Calculated properties

Calculations on α-cristobalite GeO₂ [P4₁2₁2, No. 92] (+2.25% uniaxial deformation along [100]) with r2SCAN (remark: without LO-TO splitting) yield a top optical phonon of 954 cm⁻¹. Measurements on unstrained GeO2 (rutile-type, P42/mnm) find a highest zone-centre phonon of 873 cm⁻¹ (300 K, micro-Raman spectroscopy).
With MEAM (force field), we obtain for Pt₇Ni₂ [P3̄1m, No. 162] (+2.4% biaxial strain in (112̄0), no Poisson relaxation) (remark: without LO-TO splitting) a top optical phonon of 168 cm⁻¹.
Calculations on Al₄P₂AsSb [Amm2, No. 38] with N12 (remark: without LO-TO splitting) yield a top optical phonon of 436 cm⁻¹.
With r2SCAN, we obtain for HfCr5Ga2 [P-4m2] (remark: without LO-TO splitting) a top optical phonon of 352 cm⁻¹.
Calculations on In₆N₄PAs [P3m1, No. 156] with r2SCAN (remark: without LO-TO splitting) yield a top optical phonon of 547 cm⁻¹.
With PBEsol, we obtain for MgCuNiAl [F-43m] (remark: without LO-TO splitting) a top optical phonon of 327 cm⁻¹.
Calculations on V₂AlZn₅ [C222, No. 21] with r2SCAN (remark: without LO-TO splitting) yield a top optical phonon of 294 cm⁻¹.
Calculations on half-Heusler ScPdSb with HSE06 (remark: without LO-TO splitting) yield a top optical phonon of 216 cm⁻¹.